DFT results

r2SCAN run on VRuCoSi3 [R3m], +2% biaxial strain in the (0001) plane (remark: without LO-TO splitting) finished: highest optical phonon frequency at Γ = 349 1/cm
HISS run on RbBrCl2 [R-3m] finished: conduction-band effective mass = 0.91 m₀
PET-OMAD-S (machine-learned potential) run on half-Heusler LuNiSb [F-43m] finished: average κL at 300 K = 8.393 W/m-K, directionally averaged lattice thermal conductivity at 300 K without isotope scattering = 8.451 W/m-K; vs lab value: thermal conductivity 5.9 W/(m K) (polycrystal, 300 K, less the electrons' part, laser flash)
HSE06 run on D019 InTi3 (remark: doubtful: it includes the strain energy of another functional's geometry) finished: formation energy from the elements = -0.1 eV/atom
PBEsol run on orthorhombic C3NbSi2 [Imm2] finished: atomic volume = 11 Å³ per atom
PET-OMat-S+D3(BJ) (machine-learned potential) run on HP1-silicon disulfide, +2.4% uniaxial strain along [010], other dimensions held (remark: without LO-TO splitting) finished: highest optical phonon frequency at Γ = 593 1/cm; vs lab value: unstrained SiS2 (bulk chain structure of edge-sharing tetrahedra, Ibam): highest zone-centre phonon 630 cm⁻¹ (Raman)
vdW-DF3-opt1 run on SrInClBr2 [P21/m] finished: atomic volume = 32 Å³ per atom
HISS run on monoclinic La3Rb3S3SeTe2 [Cm], on the lattice of K3La3S3Te2Se finished: calculated smallest valence-to-conduction band gap at the same k-point = 3.176 eV